DFT results

Compound; Symmetry; Case; Theory; Remark; Result; lab value
TiO2-II; Pbcn; -0.8% uniaxial strain along [001]; GFN1-xTB (tight binding); -; volume 9.1 Å³/atom; unstrained TiO2 (P42/mnm): volume = 10.39 Å³/atom (300 K, diffraction)
SiSn; P63mc; -; PBEsol; doubtful: the gap is so narrow that the bands may be crossed or inverted; computed smallest direct gap 0.098 eV; -